MnIrNiAl (Pmmm, orthorhombic) by LDA → magnetocrystalline anisotropy energy (positive for an easy axis) -0.884 meV/atom, magnetocrystalline anisotropy constant K (K > 0 for an easy axis) -11.45 MJ/m³, orbital magnetic moment of the most magnetic element 0.034 μB, Poisson's ratio (Hill) 0.333, longitudinal sound velocity vl (polycrystalline) 5.496 km/s, transverse wave speed cT in a polycrystalline solid 2.748 km/s
Zr4Ni5Ag3Sn4 (P-43m, cubic) by r2SCAN → calculated density 8.925 g/cm^3, average nearest-neighbor distance 2.752 Å, lattice constant a 6.472 Å, average Ni-site bond length (8 nearest neighbors) 2.786 Å
CaGeAs2O8 (C2/m, monoclinic) by AM05 (remark: doubtful: it includes the strain energy of another functional's geometry) → formation energy from the elements -1.6 eV/atom
Pd6Ag2B (Fm-3m) by MACE-MPA-0 (machine-learned potential) → cell volume per atom 15 A^3/atom
MoAl3 (P63/mmc, hexagonal) by r2SCAN → calculated density 4.928 g/cm^3, average nearest-neighbor distance 2.757 Å, lattice constant a 5.521 Å, unit-cell edge length c 4.517 Å, average Al-site bond length (12 nearest neighbors) 2.762 Å
UFeS3 (Cmcm) by LDA → formation energy from the elements -1.1 eV/atom
Ag8CuSn3 (P3m1) by SevenNet-0 (machine-learned potential) (remark: without LO-TO splitting) → ω_max(Γ) 187 cm-1
Ba4RhAg3 (R-3m) by HSE06 → elastic tensor component C33 46.73 GPa, elastic tensor component C44 12.35 GPa, Poisson's ratio (Hill) 0.347, longitudinal sound velocity vl (polycrystalline) 2.436 km/s, transverse wave speed cT in a polycrystalline solid 1.178 km/s, Debye temperature (elastic) 123.4 K
NbCo4Mo5 (P4/mmm) by PBEsol (remark: doubtful: the cells may be in different spin or electronic states, so their differences needn't come from the stated change) → cell volume per atom 13 A^3/atom
Zn2Ge2PAs3 (P1), +1% uniaxial strain along [100] by CHGNet 0.3.0 (machine-learned potential) → cell volume per atom 23 A^3/atom
cadmium metasilicate (P21/c, monoclinic), +1% uniaxial strain parallel to [010] by r2SCAN → calculated energy band gap 3.3 eV; vs experimental value: unstrained CdSiO3 (P21/c): band gap 5.1 eV (powder, 10 K, synchrotron UV-VUV luminescence excitation edge)
K2AgAuO2 (C2/m) by r2SCAN → bulk elastic modulus 16 GPa
TaNbZn4Tl2 (P4/mmm, tetragonal), under biaxial strain of +1% in the (110) plane by r2SCAN → perpendicular strain ε⊥ along the (110) normal -0.662 %
PbCd2ZnSe4 (Cm, monoclinic) by LDA → me* 0.18 m0
Fe6PtGe (P4/mmm, tetragonal) by r2SCAN → magnetic moment 2.0 μB/atom
U2Cu2In (P4/mbm) by MACE-MPA-0 (machine-learned potential) (remark: not the ground state) → lowest optical phonon frequency at Γ (imaginary shown as negative) 31.73 cm-1
RuSi2 (P4/mmm) by r2SCAN → cell volume per atom 14 A^3/atom
YTaS4 (P2/m) by rVV10 → formation energy from the elements -1.5 eV/atom
1T-TiTe2 (P-3m1), -1% uniaxial strain along [11-20] by HSE06+D3(BJ) → calculated energy band gap 0.0 eV; vs experimental value: unstrained TiTe2 (P-3m1): band gap 0 eV (metallic, no gap)
Fr2CuCl5 (P4/mmm, tetragonal), under biaxial strain of +1.5% in the (001) plane by r2SCAN → perpendicular strain ε⊥ along the (001) normal -0.785 %
AgNaAl2Te4 (I-4) by PET-OMat-S (machine-learned potential) → elastic tensor component C44 13.41 GPa, Poisson's ratio (Hill) 0.379, longitudinal sound velocity vl (polycrystalline) 3.189 km/s, transverse wave speed cT in a polycrystalline solid 1.409 km/s, Debye temperature (elastic) 147.3 K
Ag3BiSe4 (Amm2, orthorhombic) by SOGGA (remark: doubtful: it includes the strain energy of another functional's geometry) → E − E(I-42m ordering) -13.47 meV/atom
ScCa2TaO6 (P4/mmm, tetragonal) by r2SCAN → cell volume per atom 13 A^3/atom
VSe2 (P-3m1), spins ferromagnetic by MS-PBEl (remark: doubtful) → magnetic moment 0.3 μB/atom